Computed values

Task: estimate the HSE06 result for ordered SrGe₀.₂₅Si₀.₇₅ (Pmm2).
Answer: atomic volume 28 Å³/atom

Task: estimate the PET-OMat-S (machine-learned potential) result for VCrN (P3̄1m) (2/2 SL).
Answer: atomic volume 10 Å³/atom

Q: What does PBEsol give for MnCo₃ (P4/mmm)?
A: The atomic volume is 11 Å³/atom.

Q: What does SOGGA11-X give for cubic CaSiO₃ perovskite (Pm3̄m)?
A: The atomic volume is 9 Å³/atom.
In experiments on CaSiO3 (P-1), the volume is 13.36 Å³/atom (diffraction).